DFT results

Task: estimate the MACE-MPA-0+D3(BJ) (machine-learned potential) result for magnesium germanium nitride [R3m, No. 160] (+1.6% equibiaxial strain in (0001)).
Answer: volume per atom 12.5 Å³ per atom

Task: estimate the PBE+D3(BJ) result for MoSeTe [R3m, No. 160] (+2% equibiaxial strain in (0001)).
Answer: volume per atom 22.3 Å³ per atom

Q: What does PET-OMAD-S (machine-learned potential) give for PbCdS2O6 [Pm, No. 6]?
A: The volume per atom is 13.4 Å³ per atom.

Q: What does CHGNet 0.3.0 (machine-learned potential) give for Mo6SbS8 [R-3, No. 148] (+3% equibiaxial strain in (0001))?
A: The volume per atom is 19.7 Å³ per atom.

Task: estimate the r²SCAN result for indium aluminum arsenide (In3AlAs4) [P1, No. 1] (Cm-type order, 42% pairs of dissimilar atoms).
Answer: volume per atom 26.9 Å³ per atom

Task: estimate the PET-MAD-S 1.6 (machine-learned potential) result for PbGe11 [P3m1].
Answer: volume per atom 24.5 Å³ per atom

Task: estimate the PBE result for scandium platinum nickel germanide (Sc4Pt5Ni2Ge2) [Pbam, No. 55].
Answer: volume per atom 16.3 Å³ per atom

Q: What does PBEsol give for In2GaAlN4 [Ama2] (remark: doubtful: it relaxed to a cell whose proportions differ from the given one's by over 8%)?
A: The volume per atom is 13.1 Å³ per atom.

Task: estimate the r²SCAN result for RbAg4In6 [P-6m2] (at 8 GPa).
Answer: volume per atom 21.6 Å³ per atom

Q: What does PET-MAD-S 1.6 (machine-learned potential) give for scandium aluminum nitride (ScAl3N4) [Cm, No. 8]?
A: The volume per atom is 11.4 Å³ per atom.

In experiments on CuGaCl4 (P-42c), the volume is 24.90 Å³/atom (288 K, diffraction).
Task: estimate the PBEsol result for copper gallium chloride (CuGaCl4) [Cmmm, No. 65].
Answer: volume per atom 20.5 Å³ per atom

Task: estimate the SevenNet-l3i5 (machine-learned potential) result for HfGeSi2O8 [I-4m2].
Answer: volume per atom 10.4 Å³ per atom